compound & symmetry & system & method & remark & V/N [A^3/atom] & expt. \\
\hline
Ta$_2$Ru & #12 & - & r2SCAN & - & 16.5 & - \\
Ga$_3$AlPSb$_3$ & #160 & +0.5% biaxial strain in the (0001) plane & PET-OMAD-S (machine-learned potential) & - & 26.7 & - \\
PdGe & F-43m & - & PET-OMAD-S (machine-learned potential) & - & 21.3 & PdGe (Pnma): volume 15.75 Å³/atom (diffraction) \\
Zn$_2$In$_2$S$_5$ & #160 & -0.75% biaxial strain in the (11-20) plane & SevenNet-l3i5+D3(BJ) (machine-learned potential) & - & 21.9 & unstrained Zn2In2S5 (R3m): volume 22.00 Å³/atom (diffraction) \\
HgZn$_6$Te$_7$ & #160 & - & PBEsol & - & 28.9 & - \\
Ar & #166 & at 2 GPa & HSE06+D3 & - & 30.9 & - \\
Ta3Rh5 & Cmmm & - & PET-OMat-S (machine-learned potential) & - & 15.5 & - \\
CoPtNi4 & Pm & - & PET-OMat-S (machine-learned potential) & - & 11.8 & - \\
MgMn$_3$SeTe$_3$ & #38 & - & PBEsol & not the ground state & 29.6 & - \\
6H hexagonal perovskite Ba$_3$SrTa$_2$O$_9$ & - & at 3 GPa & HSE06 & - & 16.1 & Ba3SrTa2O9 (P63/m) at ambient pressure: volume 16.35 Å³/atom (diffraction) \\
Ge2TeS3 & C2 & +1% uniaxial strain along [010] & AM05 & - & 28.1 & - \\
NaBaHgBi & F-43m & +1.5% biaxial strain in the (111) plane & r2SCAN & - & 34.2 & - \\
SrAg6As2 & P4/mmm & at 6 GPa & PBEsol & - & 18.1 & - \\
Hf2CoIn & P4/mmm & - & PET-OMat-S (machine-learned potential) & - & 18.8 & - \\
Pb$_5$SnS$_3$Te$_3$ & #156 & +1.2% uniaxial strain along [0001] & HSE06 & - & 30.1 & - \\
MgVF$_6$ & #12 & - & r2SCAN & - & 13.1 & - \\